DFT results

| crystal | symmetry | case | functional | remark | result | measured |
|---|---|---|---|---|---|---|
| Al1 Ga6 La2 | P-3m1, No. 164 | - | r2SCAN | - | shear elastic modulus 47 GPa; modulus of elasticity 117 GPa | - |
| monoclinic ferric orthophosphate | P21/c, No. 14 | - | r2SCAN+U | - | total magnetic moment per atom 0.00 Bohr magnetons per atom | - |
| cubic LaTiO3 | Pm-3m | - | r2SCAN+rVV10 | - | average volume per atom 12.1 Å3/atom | volume = 12.05 Å³/atom (diffraction) |
| Lu3CoC4 | Immm | - | r2SCAN | - | ρ_calc 10.49 g/cm³; signed distance to the hull of all other phases (positive above) 62 meV/atom; cohesive energy of the solid 6.39 eV atom⁻¹; N(E_F) 0.24 per eV per atom | - |
| Co14 Fe1 Mn1 | Cmmm, No. 65 | - | r2SCAN | - | ρ_calc 8.70 g/cm³; signed distance to the hull of all other phases (positive above) 2 meV/atom; cohesive energy of the solid 4.69 eV atom⁻¹; N(E_F) 0.83 per eV per atom | - |
| zirconium(IV) molybdate | C2/c, No. 15 | - | HSE06 | - | theoretical smallest direct gap 4.46 eV | - |
| wolframite InTaO4 | P2/c | - | DD-RSH-CAM with spin-orbit coupling | - | theoretical energy band gap 6.50 eV | - |
| Ca2 Ir1 La1 | Cmcm, No. 63 | (010) surface plane | r2SCAN+rVV10 | - | E_surf 0.56 J/m² | - |
| G-praseodymium pyrosilicate | - | ion: Cu, by: interstitial, directions: 3 | HSE06 (on a learned potential's structures, which DFT didn't relax again where its forces were small, with any size correction from that potential's own relaxations, and in HSE06's lattice) | here with no correction for the supercell's size | energy barrier for interstitial copper migration in three dimensions with the HSE06 hybrid functional 1.6 eV | - |
| Cl6 Ir1 Ni1 | P-31c, No. 163 | - | r2SCAN+rVV10 | - | E_f -0.86 eV atom⁻¹ | - |
| S1 Sc3 Te1 | P21/m, No. 11 | - | r2SCAN | - | ρ_calc 4.61 g/cm³; signed distance to the hull of all other phases (positive above) 94 meV/atom; cohesive energy of the solid 4.77 eV atom⁻¹; N(E_F) 0.65 per eV per atom | - |
| As4 Be1 Sn2 Zn1 | I-4, No. 82 | Li substituting for Zn | the study of a defect (r2SCAN, against HSE06's band edges) | - | formation energy of the defect with the Fermi level at mid-gap, under growth conditions that favour it 0.23 eV; formation energy of the defect on its preferred site (Fermi level at midgap, most favourable chemical potentials) 0.23 eV | - |